Calculated properties

MACE-MPA-0+D3(BJ) (machine-learned potential) run on orthorhombic BaTiO2S [Pmm2], -1.6% equibiaxial strain in (010) (remark: without LO-TO splitting) finished: highest-frequency Γ mode without LO–TO splitting = 701 cm-1
MACE-MPA-0+D3(BJ) (machine-learned potential) run on alpha-MgCl2 [R-3m], +2.4% biaxial strain in the (0001) plane, other dimensions held (remark: without LO-TO splitting) finished: highest-frequency Γ mode without LO–TO splitting = 308 cm-1
PBEsol run on InCl [Cmcm], +1.2% uniaxial strain along [010] (remark: without LO-TO splitting) finished: highest-frequency Γ mode without LO–TO splitting = 129 cm-1
PBE run on tetragonal perovskite barium metatitanate, uniaxially strained by -0.8% along [001] (remark: without LO-TO splitting) finished: highest-frequency Γ mode without LO–TO splitting = 562 cm-1 [experiment: unstrained BaTiO3 (tetragonal perovskite, P4mm): highest zone-centre phonon 520 cm⁻¹ (powder, 300 K, Raman spectroscopy)]